First-principles data

[DFT-r2SCAN] Pt3CaSi (space group I4mm), (100) surface plane, 6.0 Å film: mean distance to the closest neighbouring atom = 2.442 angstrom, height difference between the highest and lowest nuclei in the film = 4.359 angstrom, minimum nearest-neighbour distance = 2.261 angstrom
[DFT-r2SCAN] Mo4W3Ta (space group Immm), (010) surface plane, 11.2 Å film: surface formation energy = 3.20 J/m²
[PET-OMat-S (machine-learned potential)] GaTi3C (space group Pm-3m), neutral Ga interstitial (Ga_{i}), 40-atom cell, from the pure elements: defect formation enthalpy ΔHf = 3.18 eV
[DFT-HSE06] Pt7Co (space group Fm-3m), Mn-for-Co substitution (Mn_{Co}), 1 in 4 (remark: doubtful: it includes the strain energy of another functional's geometry): energy of substitution = -0.75 eV
[DFT-r2SCAN] GeSiCSn (space group Pm), neutral Sn monovacancy (V_{Sn}) (site 2 of 2), 32-atom cell: maximum host-atom displacement = 0.557 angstrom
[DFT-HSE06] WMo2SnS8 (space group P3m1), neutral S vacancy (site 1 of 8), 36-atom cell, from the pure elements (remark: doubtful: it includes the strain energy of another functional's geometry): defect formation enthalpy ΔHf = -1.03 eV
[DFT-r2SCAN] TiHf2Te6, neutral Hf monovacancy (V_{Hf}) in a sheet, 27-atom cell, from the pure elements: defect formation enthalpy ΔHf = 5.06 eV
[rev-vdW-DF2] Sn8CuY4 (space group Pmm2) (remark: doubtful): density of electronic states g(E) within roughly 0.4 eV on either side of the Fermi level = 0.375 states/eV per atom
[SevenNet-l3i5 (machine-learned potential)] Ba3In2Ge4 (space group C2/m), As substituting for Ge (next to 3 In), 1 in 12: energy of substitution = -0.70 eV
[DFT-PBEsol] MnKCl3 (space group P4/mbm) (remark: not the ground state; without LO-TO splitting): highest-frequency Γ mode without LO–TO splitting = 267 cm⁻¹
[DFT-PBEsol] Au3Bi5Sb (space group P31m), (10-10) surface, 17.6 Å film: density of electronic states g(E) within roughly 0.2 eV on either side of the Fermi level = 0.503 states/eV per atom
[SG4] GaAu (space group Pnma), (110) surface plane, 7.8 Å film (remark: doubtful: it includes the strain energy of another functional's geometry): surface formation energy = 0.97 J/m²
[DFT-r2SCAN] MnGa2S4 (space group R3m), sheet, 1 layer: net magnetic moment μ = 0.64 μB/atom
[DFT-HSE06] Ni2Re5MnY4Si8 (space group I-42m) (remark: doubtful: the cell isn't fully relaxed): computed band-gap energy = 0.00 eV
[HISS] TaNbCAs (space group P-3m1): density of electronic states g(E) within roughly 0.4 eV on either side of the Fermi level = 0.246 states/eV per atom
[MACE-MPA-0 (machine-learned potential)] Cu2YMg2Ge2 (space group R-3m): K0 = 70 GPa
[HSEsol] Sn3Co2La9 (space group P-3m1): density of electronic states g(E) within roughly 0.4 eV on either side of the Fermi level = 0.685 states/eV per atom
[DFT-HSE06] Zn4CdMgO6 (space group P3), Li-for-Zn substitution (Li_{Zn}) (site 1 of 2), 1 in 12 (remark: doubtful: it includes the strain energy of another functional's geometry): energy of substitution = 1.88 eV
[DFT-HSE06] CuAuPdY3Mg3 (space group P3), neutral Au interstitial (Au_{i}), 27-atom cell: density of electronic states g(E) within roughly 0.4 eV on either side of the Fermi level = 0.591 states/eV per atom
[DFT-HSE06] RhLiCs2Cl6 (space group P-3m1), Br-for-Cl substitution (Br_{Cl}), 1 in 18: computed maximum bandgap in the neighbourhood of the Fermi energy = 3.506 eV, computed E_LUMO − E_HOMO = 3.506 eV
[DFT-r2SCAN] CuSeO4 (space group P-1): max. atomic spin moment ms = 0.705 Bohr magnetons; vs experiment: CuSeO4 (Pnma): ordered moment = 0.9 μB (for Cu, give or take 0.1, at 7.2 K, by neutron diffraction, on a powder)
[DFT-PBEsol] Tl4InBr5 (space group I4/m): hole effective mass mh* harmonically averaged over directions = 0.384 m_0, GH = 7.15 GPa, E_Hill = 19.27 GPa, second-order elastic constant C11 = 41.90 GPa, second-order elastic constant C12 = 13.75 GPa
[DFT-r2SCAN] TaTe4 (space group C2/c), In-for-Ta substitution (In_{Ta}), 1 in 6 (remark: doubtful: it includes the strain energy of another functional's geometry): energy of substitution = 1.82 eV
[optB88-vdW] AgPdZr4 (space group P4/mmm), neutral Zr monovacancy (V_{Zr}) (13-fold site), 24-atom cell, from the pure elements (remark: doubtful: it includes the strain energy of another functional's geometry): defect formation enthalpy ΔHf = 2.79 eV